Calculated properties

r2SCAN predicts that tetragonal ZrTa7 (No. 123) has a density of 15.14 g/cm³, a mean distance to the nearest neighbour of 2.873 Å, a lattice constant a of 4.715 Å, a lattice constant c of 6.697 Å and a mean distance from the Zr site to its 8 nearest neighbours of 2.930 Å.
r2SCAN+SOC predicts that cubic PuRh3 (No. 221) (+3.6% biaxial strain in the (111) plane) has a density of states within about 0.2 eV of the Fermi level of 2.686 states/eV per atom, a mean Fermi velocity of 1.138 10⁵ m/s, an energy relative to the unstrained cell of 35.27 meV/atom and a mean in-plane stress, positive in tension of 9.213 GPa.
HSE06 gives NiAs-type BaO (P63/mmc) (-2.4% biaxial strain in the (11-20) plane) a calculated smallest direct gap of 3.814 eV, a median energy of the optical transitions of 9.669 eV, an energy relative to the unstrained cell of 10.42 meV/atom and a mean in-plane stress, positive in tension of -3.285 GPa. As measured, unstrained BaO (NaCl type, Fm-3m) has a smallest direct gap of 3.98 eV (single crystal, 2 K, direct gap at X point).
HSE06 predicts that monoclinic Gd2CuPtAl8Ge4 (No. 12) has a calculated band gap of 0.00 eV.
BEEF-vdW gives monoclinic C13H11Br2N2Sb (No. 8) (at 4 GPa) a volume of 10.7 Å³/atom. In the lab, C13H11Br2N2Sb (Cm) at ambient pressure shows a volume of 12.23 Å³/atom (120 K, diffraction).
vdW-DF-cx gives trigonal BaYCu2Pb2 (No. 164) a density of states within about 0.2 eV of the Fermi level of 0.453 states/eV per atom.
r2SCAN predicts that Cd2HgZn2Te5 (R3m) (R3m order with 40% unlike pairs) has a lattice constant a of 4.511 Å, a lattice constant c of 55.46 Å, a density of 6.087 g/cm³ and a mean distance to the nearest neighbour of 2.726 Å.
rev-vdW-DF2 gives Pt3Si (Pm-3m) a volume of 14.8 Å³/atom.
PET-MAD-S 1.6 (machine-learned potential) gives monoclinic VMo2NbO8 (No. 10) (+0.5% biaxial strain in the (100) plane) an energy relative to the unstrained cell of 0.416 meV/atom and a mean in-plane stress, positive in tension of 1.237 GPa.
OFR2 predicts that tetragonal YSn2N3 (No. 139) has a density of states within about 0.2 eV of the Fermi level of 0.288 states/eV per atom.
r2SCAN predicts that tetragonal V8Cr (No. 139) has a volume of 13.0 Å³/atom.
BEEF-vdW predicts that orthorhombic La2AsSe (No. 59) has a density of states within about 0.4 eV of the Fermi level of 0.538 states/eV per atom.
DD-r2SCANH gives H4Hg2N2BrCl (Pmm2) (+2.4% biaxial strain in the (001) plane, other dimensions held) a calculated band gap of 4.35 eV.
r2SCAN gives orthorhombic HfTi2Ga4 (No. 71) a volume of 16.4 Å³/atom.
r2SCAN predicts that Cu2InBi2 (P21/m) (remark: doubtful) has a density of states within about 0.2 eV of the Fermi level of 0.348 states/eV per atom.
r2SCAN gives trigonal TiTa3Si2C6 (No. 156) a formation energy of -0.14 eV/atom.
LDA gives orthorhombic Y3Cu4Ge4 (No. 71) (+3% uniaxial strain along [001]) (remark: doubtful: the average over energy may be far from the value at the Fermi level itself, and can even change the other way) a density of states within about 0.4 eV of the Fermi level of 0.235 states/eV per atom.
PET-MAD-S 1.6 (machine-learned potential) predicts that tetragonal ordered Mg0.6Hg0.4S (No. 119) has a volume of 24.0 Å³/atom.
PBEsol predicts that ScTiN2 (P4/mmm) has a volume of 10.2 Å³/atom.
WC predicts that cubic Fe4Ti3Si (No. 229) has a density of states within about 0.2 eV of the Fermi level of 0.186 states/eV per atom.
r2SCAN gives NiIrGe2 (P21/c) (-2.25% biaxial strain in the (001) plane, other dimensions held) a calculated band gap of 0.00 eV.
HSE06+D3 gives rhombohedral COS (No. 160) a mean electron effective mass of 1.48 m_e.
PET-OMat-S (machine-learned potential) predicts that rhombohedral Ir2Co5 (No. 166) (+1.5% biaxial strain in the (0001) plane) has a volume of 12.5 Å³/atom.
BEEF-vdW predicts that trigonal RhCu2Al3 (No. 164) has a density of states within about 0.2 eV of the Fermi level of 0.239 states/eV per atom, a shear modulus (Hill average) of 59.01 GPa, a Young's modulus (Hill average) of 155.1 GPa, an elastic constant C11 of 245.4 GPa, an elastic constant C12 of 105.2 GPa and an elastic constant C13 of 69.22 GPa.
HSE06 predicts that B2 MnNi (No. 221) (remark: doubtful: the cell's symmetry or starting geometry may have kept it from a lower structure) has a density of states within about 0.4 eV of the Fermi level of 0.305 states/eV per atom and a largest spin moment on one atom of 4.187 μB.
PBEsol gives orthorhombic Mn2Pt3Au3 (No. 47) a bulk modulus of 202 GPa.
PBEsol predicts that Co2Ag3Cu3 (Amm2) has a density of states within about 0.2 eV of the Fermi level of 1.014 states/eV per atom, a spin polarisation near the Fermi level of -70.86 % and a largest spin moment on one atom of 1.542 μB.
PBEsol gives tetragonal Cd2InVAs4 (No. 82) (remark: without LO-TO splitting) a highest zone-center phonon frequency of 320 cm-1.
PET-OMAD-S (machine-learned potential) gives GeSnSTe (P2/m) (remark: without LO-TO splitting) a highest zone-center phonon frequency of 189 cm-1.
LDA gives trigonal Ti5Ir3Ga2 (No. 156) a density of states within about 0.2 eV of the Fermi level of 1.077 states/eV per atom.
rSCAN predicts that orthorhombic La4NbZrO10 (No. 38) has a density of states within about 0.4 eV of the Fermi level of 0.384 states/eV per atom.
HSE06 predicts that trigonal NiRuF6 (No. 149) has a largest spin moment on one atom of 1.802 μB.